1. rock-salt RbH (Fm-3m): LDA V/N 24.2 Å^3/atom; vs expt.: volume 27.35 Å³/atom (298 K, diffraction)
2. B3 ZnO, -3% uniaxial strain along [111]: revPBE V/N 12.5 Å^3/atom; vs expt.: unstrained ZnO (P63mc): volume 11.80 Å³/atom (diffraction)
3. Ca3BN3 (P4/mmm), -3.6% biaxial strain in the (001) plane: PBE V/N 14.2 Å^3/atom; vs expt.: unstrained Ca3BN3 (P4/mmm): volume 14.78 Å³/atom (diffraction)
4. ordered Zr0.75Hf0.25 (Pm-3m): r²SCAN V/N 23.1 Å^3/atom
5. ordered Ge0.25Si0.75 (R3m): r²SCAN V/N 20.7 Å^3/atom
6. cadmium thiogallate (Ga2CdS4), at 6 GPa: PBEsol V/N 19.8 Å^3/atom; vs expt.: Ga2CdS4 (I-4) at ambient pressure: volume 22.37 Å³/atom (diffraction)
7. wurtzite CdS: PBE V/N 26.6 Å^3/atom; vs expt.: volume 25.12 Å³/atom (diffraction)
8. wulfenite (MoPbO4): vdW-DF2 V/N 16.5 Å^3/atom; vs expt.: volume 14.90 Å³/atom (diffraction)
9. MoTaCN (P3m1): AM05 V/N 10.5 Å^3/atom
10. B2AlP2Sb (P3m1): PBEsol V/N 16.6 Å^3/atom
11. AuCs (Pm-3m): LDA V/N 33.3 Å^3/atom; vs expt.: volume 38.60 Å³/atom (293 K, diffraction)
12. minrecordite ZnCaC2O6: PET-OMAD-S (machine-learned potential) V/N 10.7 Å^3/atom
13. zinc-blende CdTe (F-43m): PBEsol V/N 34.2 Å^3/atom; vs expt.: volume 34.01 Å³/atom (diffraction)
14. Ru3LaB2 (P6/mmm): PET-OMAD-S (machine-learned potential) V/N 13.3 Å^3/atom; vs expt.: volume 13.63 Å³/atom (diffraction)
15. MgZnO2 (P3m1), +1.5% biaxial strain in the (0001) plane: LDA V/N 11.7 Å^3/atom
16. GaAuLi2 (F-43m): PBEsol V/N 14.5 Å^3/atom; vs expt.: volume 14.81 Å³/atom (diffraction)